Calculations on orthorhombic BaPdRhGe₂ [F222, #22] (under 1 GPa) with DFT (LDA) yield a density of states within about 0.4 eV of the Fermi level of 0.582 states/eV per atom.

With PBEsol+DMFT, we obtain for monoclinic Mn₃Fe₄Co [P2/m, #10] (under 5 GPa) a theoretical band gap of 0.00 eV.

In the lab, KNbO3 (P4mm) shows a volume of 12.98 Å³/atom (diffraction). With hybrid DFT (HSE06), we obtain for rhombohedral perovskite potassium niobate a volume of 13.0 Å³/atom.

With DFT (r2SCAN), we obtain for orthorhombic SrCaCo₂In₈ [Pmm2, #25] a density of 7.072 g/cm³, a mean distance to the nearest neighbour of 2.766 Å, a lattice constant a of 4.255 Å, a lattice constant b of 8.543 Å, a lattice constant c of 7.519 Å and a mean distance from the Co site to its 9 nearest neighbours of 2.775 Å.

With DFT (r2SCAN), we obtain for tetragonal W₂Fe₆SiGe₃ [I4mm, #107] a volume of 11.7 Å³/atom.

Calculations on monoclinic C₂H₄O₂SSe [Pc, #7] (under 4.5 GPa) with rev-vdW-DF2 yield a theoretical band gap of 2.71 eV.

With hybrid DFT (HSE06), we obtain for tetragonal Al₄CN₂O [I4̄2m, #121] an elastic constant C33 of 296.4 GPa, an elastic constant C44 of 161.4 GPa, a Poisson's ratio (Hill average) of 0.258, a longitudinal speed of sound in a polycrystal of 10.29 km/s, a transverse speed of sound in a polycrystal of 5.877 km/s and an elastic Debye temperature of 880.9 K.

Experiment gives Cu2GeSe3 (tetragonal) at ambient pressure a density of 5.57 g/cm³ (directly measured). With DFT (PBEsol), we obtain for orthorhombic copper germanium selenide (Cu₂GeSe₃) [Fdd2, #43] (under 4 GPa) a lattice constant a of 7.709 Å, a lattice constant b of 23.17 Å, a lattice constant c of 10.88 Å, a density of 5.971 g/cm³, a mean distance to the nearest neighbour of 2.340 Å and a shortest distance from Se to its first shell of neighbours of 2.325 Å.